Computed values

At the HSE06 level, cubic ordered Ga$_{0.75}$Al$_{0.25}$P (P$\bar{4}$3m, #215) shows a calculated band gap of 2.3 eV.
At the r2SCAN level, orthorhombic Ba-Pd-In compound BaPd$_2$In$_3$ (Cmcm, #63) shows a ratio of the second-greatest to the greatest of the three principal plasma energies of 0.98, a share of sunlight that a flat surface absorbs of 41 %, a transmittance of daylight through a film 10 nm thick of 31 %, a plasmonic quality −ε1/ε2 at 633 nm of 0.24, a reflectance at 633 nm of 56 % and a contrast of the reflectance between polarisations at 633 nm of 15 points.
At the r2SCAN+rVV10 level, monoclinic CsAgN$_2$O$_6$ (C2/m, #12) shows a calculated band gap of 3.0 eV.
According to r2SCAN+rVV10, with independent particles, Sc4AsTe3 (Cmmm) has a film's extinction coefficient k at 193 nm of 1.76 and a film's refractive index n at 193 nm of 1.96.
At the r2SCAN+rVV10 level, the (010) face of orthorhombic cesium praseodymium manganese telluride (CsPrMnTe$_3$) (Cmcm, #63) (remark: 4f levels left out) shows an ionization energy of 3.4 eV.
At the r2SCAN level, hexagonal Y$_2$CS (P6$_3$/mmc, #194) shows a magnetic moment of 0.0 μB per atom.
At the ensemble Monte Carlo (on r2SCAN's valleys corrected by HSE06) level, monoclinic copper zinc indium sulfide (Cu$_2$ZnIn$_2$S$_5$) (Cm, #8) shows a mean velocity of electrons over their first 50 nm at 100 kV/cm of 3.00 10⁷ cm/s and a drift velocity of electrons at 100 kV/cm of 0.96 10⁷ cm/s.
According to Boltzmann equation in the hybrid HSE06, monoclinic Li$_5$CuP$_2$O$_8$ (Pm, #6) (temperature: 300) has a mean lattice thermal conductivity at 300 K by the Boltzmann equation in HSE06 of 3.49 W/(m K), a lattice thermal conductivity in its worst direction at 300 K by the Boltzmann equation in HSE06 of 3.24 W/(m K), a ratio of the best direction's lattice thermal conductivity to the worst's at 300 K by the Boltzmann equation in HSE06 of 1.19, a mean width of the phonons, as a share of their frequency, at 300 K by the Boltzmann equation in HSE06 of 2.86 % and a share of the lattice thermal conductivity that is tunnelling between modes at 300 K by the Boltzmann equation in HSE06 of 13.61 %.
According to a thermal average over PBEsol's bands (fitted to HSE06's), chalcopyrite AlCuSe$_2$ has an electrons' conductivity mass on HSE06's bands of 0.173 mₑ.
According to r2SCAN+rVV10, the (20-21) surface of SrPd6Sn4 (P-6m2) has a surface energy of 1.2 J/m².
According to r2SCAN+U, with HSE06's ε∞, monoclinic CoCu$_2$SiO$_5$ (C2/m, #12) has a highest vibration at Γ, with the longitudinal shift of 1009 cm⁻¹ and a static birefringence of 0.334.
At the r2SCAN level, tetragonal Y-Ru-Cu compound Y$_3$Ru$_2$Cu (P4/mmm, #123) shows a volume of 20 Å³ per atom.
At the DD-r2SCANH with spin-orbit coupling level, defect chalcopyrite CdGa2Te4 (I-4) shows a calculated band gap of 1.9 eV.
According to r2SCAN+rVV10, orthorhombic magnesium platinum germanide (MgPt$_2$Ge) (Cmcm, #63) has a plasma frequency along a of 5.93 eV, a plasma frequency along b of 3.73 eV, a plasma frequency along c of 5.14 eV and a highest plasma frequency of any direction of 5.93 eV.
At the PBEsol level, Cr23C6-type Fe23B6 (Fm-3m) shows a mean spin polarisation of a current that phonons alone scatter of 61 %, a largest spin polarisation along any direction of a current that phonons alone scatter of 61 %, a size of the mean spin polarisation of a current that phonons alone scatter of 61 % and a phonon-limited resistivity at 300 K along the best direction of 105.29 μΩ cm.
At the r2SCAN level, the (120) face of orthorhombic silver magnesium gallium sulfide (AgMg$_2$GaS$_4$) (Pmn2$_1$, #31) shows a surface energy of 0.5 J/m².
According to r2SCAN, the (01$\bar{1}$) face of triclinic ordered CuIn$_{0.5}$Al$_{0.5}$Se$_{0.5}$S$_{1.5}$ (P1, #1) has a surface energy of 0.5 J/m².
According to isotropic Eliashberg theory in r2SCAN, cubic Sc-Pd-Cu compound ScPdCu$_4$ (F$\bar{4}$3m, #216) has a superconducting temperature by isotropic Eliashberg theory in r2SCAN, with any correction for spin-orbit coupling of 0.1 K.
According to r2SCAN+rVV10, LiPd2Ag3 (Cmmm) has a formation energy of -0.2 eV per atom.
At the MPB, on r2SCAN with the gap of HSE06 level, tetragonal Na$_2$CsBN$_2$ (I4/mmm, #139) shows a least pitch of two waveguides at 450 nm of 826 nm.
According to r2SCAN+rVV10, the (111) surface of Hf3SiO8 (P-43m) has a surface energy of 1.7 J/m².
At the a calculation of effective masses (r2SCAN on HSE06's structure, without spin-orbit coupling) level, triclinic RbCO$_2$N$_4$ (P$\bar{1}$, #2) shows an electrons' distance to the next band at their edge of 1.00 eV, a holes' least distance to the next band, among the states near their edge of 0.36 eV, a hole mass in the lightest direction of 9.36 mₑ, a distance from the holes' edge to the other spin's of 0.00 eV and a holes' distance to the next band at their edge of 0.41 eV.
According to r2SCAN+rVV10, tetragonal Cd$_5$OS$_4$ (I$\bar{4}$, #82) has a formation energy of -0.9 eV per atom.
At the r2SCAN level, tetragonal Ta-Pd-Sn compound TaPd$_9$Sn$_2$ (P4/mmm, #123) shows a volume of 16 Å³ per atom.
According to r2SCAN, orthorhombic Cd$_3$Se$_2$S (Cmc2$_1$, #36) has a shear modulus of 16 GPa and a Young's modulus of 43 GPa.
At the phonons at Γ and the response to a field (r2SCAN) level, CdGeP$_2$ chalcopyrite (temperature: 600, bands: hse06, carriers: electrons, doping: 19) shows a static permittivity, as AMSET was given it of 13.2 and a polar phonon's effective energy of 38 meV.
According to r2SCAN+rVV10, monoclinic CdCu$_2$GeSe$_3$S (Cm, #8) has a calculated Kane energy of the transition across the least direct gap of 1.62 eV.
At the r2SCAN level, Mg6Ag5Tl (P4/mmm) shows a shear modulus of 22 GPa and a Young's modulus of 58 GPa.
At the HSE06 level, GaTiO3 (P-31m) shows a calculated band gap of 2.7 eV.
According to r2SCAN, SrSiO3 (R-3m) has a bulk modulus of 164 GPa. As measured, SrSiO3 (Pm-3m) has a bulk modulus of 211 GPa (diamond-anvil cell P-V data).
According to HSE06, monoclinic BeGeAsP (Cc, #9) has a magnetic moment of 0.0 μB per atom.
At the r2SCAN, from the Fermi surface level, CaIn5O8 (R-3m) shows a mean plasma frequency of 3.03 eV.